Task: estimate the LDA result for BeZnO2 (I-42d).
Answer: theoretical E_gap 2.7 eV

Task: estimate the PBE result for NiPdGe₂ (100) (Pmn2₁) (thickness t = 5.3 Å).
Answer: γ_surf 1.1 J m-2

Q: What does PBE give for CsCNS (Pnma)?
A: The average volume per atom is 29 Å^3/atom.
When it is measured, the volume is 26.31 Å³/atom (diffraction).

Task: estimate the PBE result for BaNCSCl (010) (P2₁/m) (thickness t = 4.6 Å).
Answer: theoretical E_gap 4.3 eV

Q: What does r2SCAN give for a film, in (112̄0) orientation, of Al₂InN₃ (about 10 Å thick, orientation given in the ordered crystal's axes, with gallium in place of the outermost indium)?
A: The VBM depth below vacuum is 5.6 eV.

Q: What does HSE06@PBE give for the (001) surface of GeSiO4 (P21) (14.1 Å film)?
A: The theoretical E_gap is 4.8 eV.

Task: estimate the HSEsol result for a substitutional bismuth impurity at the tellurium site (site 1 of 2) in a sheet of GeSb₂Se₂Te₂ (sublattice concentration 1/8).
Answer: theoretical maximum bandgap in the neighbourhood of the Fermi energy 0.723 eV, theoretical gap between the highest occupied and lowest unoccupied levels 0.000 eV and highest spin moment of any atom 0.097 Bohr magnetons

Q: What does LDA give for the (112̄0) face of gray antimony (Sb) (thickness t = 6.6 Å)?
A: The electron affinity χ is 4.4 eV.

Task: estimate the PBEsol result for MnP (100) (Pnma) (thickness t = 5.1 Å).
Answer: net magnetization 1.1 μB per atom

Q: What does PBE give for the (10-10) surface of VMoO2 (P-3m1) (7.1 Å film) (remark: doubtful: the cells may differ in a second way, such as a distortion that only some of them made, so their differences needn't come from the stated change)?
A: The WF is 4.0 eV.

Q: What does vdW-DF-cx give for a neutral chlorine vacancy defect in K2PtCl6-type WRb₂Cl₆ (supercell of 36 atoms) (remark: doubtful: the average over energy may be far from the value at the Fermi level itself, and can even change the other way)?
A: The electronic density of states near the Fermi level (within about 0.4 eV) is 0.834 states/eV per atom.

Q: What does PBE give for cubic spinel In₂CdO₄?
A: The average volume per atom is 15 Å^3/atom.
Experiment gives it a volume of 13.75 Å³/atom (diffraction).

Task: estimate the PBEsol result for Sc2GaAlS6 (R3).
Answer: unit-cell parameter a 6.291 Å and unit-cell parameter c 16.77 Å

Task: estimate the MACE-MPA-0 (machine-learned potential) result for C38-type AlMnGe (001) (thickness t = 17.5 Å).
Answer: γ_surf 1.4 J m-2

Task: estimate the TPSS result for a substitutional nitrogen impurity at the oxygen site (next to 3 Al and 1 Mg) in Al₄ZnMgO₈ (F4̄3m) (x_N = 12.5%).
Answer: total spin moment m_s of the cell 1 Bohr magnetons and highest spin moment of any atom 0.551 Bohr magnetons

Task: estimate the r²SCAN+D3(BJ) result for a 2D sheet of W₂SSe₃ (Pmn2₁) (thickness 1 layer).
Answer: average nearest-neighbor distance ⟨d_NN⟩ 2.468 Å, geometric thickness (center to center of the outermost atoms) 3.384 Å, unit-cell parameter a 3.269 Å and b 5.658 Å

Q: What does PBE give for a substitutional gold impurity at the ruthenium site in FeRu₂Si (Fm3̄m) (sublattice concentration 1/16)?
A: The unit-cell parameter a is 5.931 Å, the mean dopant–neighbour distance over the 8 closest atoms is 2.650 Å and the relative variation of the volume per atom is 1.415 %.

Task: estimate the SevenNet-l3i5 (machine-learned potential) result for neutral interstitial oxygen in In₃Sb (Pm3̄m) (32-atom cell, Sb-rich growth conditions).
Answer: defect formation energy -2.2 eV

Task: estimate the PBEsol+D3 result for a 2D sheet of AuLiI₄ (P2₁/c) (2-layer stack).
Answer: VBM depth below vacuum 5.9 eV

Task: estimate the SevenNet-0+D3(BJ) (machine-learned potential) result for SnZnSe2 (R3m).
Answer: average volume per atom 27 Å^3/atom

Q: What does r2SCAN give for BiAu₂In (112̄0) (P6̄m2) (thickness t = 4.4 Å) (remark: doubtful)?
A: The electronic density of states near the Fermi level (within about 0.2 eV) is 0.642 states/eV per atom.

Task: estimate the r2SCAN result for a substitutional bismuth impurity at the silicon site (site 2 of 2) in GeSi₅N₈ (I4̄) (sublattice concentration 1/20) (remark: doubtful: it includes the strain energy of another functional's geometry).
Answer: substitution energy E_sub 6.9 eV

Q: What does r2SCAN give for elpasolite ScNaRb₂F₆?
A: The theoretical E_gap is 7.9 eV.

Task: estimate the PBEsol result for AlGa₂PAs₂ (100) (I4̄m2) (thickness t = 7.9 Å).
Answer: average nearest-neighbor distance ⟨d_NN⟩ 2.389 Å, z_max − z_min of the slab's atomic positions 6.524 Å and shortest interatomic distance 2.324 Å

Task: estimate the LDA result for a sheet of ZnSe (P4/nmm) (2 layers).
Answer: VBM depth below vacuum 6.0 eV
Experimentally, ZnSe (phase not stated) has an ionisation energy of 6.82 eV (photothreshold).

Task: estimate the PBE result for Ni₂RuSi₆ (Immm).
Answer: average volume per atom 14 Å^3/atom

Q: What does PET-MAD-S 1.6 (machine-learned potential) give for Al₂Ga₂InSb₅ (112̄0) (R3m) (thickness t = 4.4 Å)?
A: The γ_surf is 0.5 J m-2.

Task: estimate the PET-MAD-S 1.6+D3(BJ) (machine-learned potential) result for TiSnF8 (Cmmm).
Answer: Voigt–Reuss–Hill shear modulus 41.77 GPa, E_VRH 98.31 GPa, frequency of the highest optical mode at Γ in the computed cell 705.3 cm^-1 and ν_H 0.177

Q: What does r²SCAN+D3(BJ)-ATM give for 3R-WS₂ (R3m)?
A: The average volume per atom is 18 Å^3/atom.
In experiments on it, the volume is 17.74 Å³/atom (diffraction).

Q: What does LDA give for AlGaTi₂ (110) (Pmmm) (thickness t = 4.6 Å)?
A: The WF is 4.5 eV.

Task: estimate the PBEsol result for a neutral fluorine interstitial in BiRbF₆ (R3̄) ((0001)-oriented, in-plane biaxial strain of +2%, supercell size 24 atoms).
Answer: total spin moment m_s of the cell 1 Bohr magnetons and highest spin moment of any atom 0.450 Bohr magnetons

Task: estimate the LDA (VWN) result for a 2D sheet of Si₃H (P3̄m1) (2-layer stack).
Answer: theoretical E_gap 0.8 eV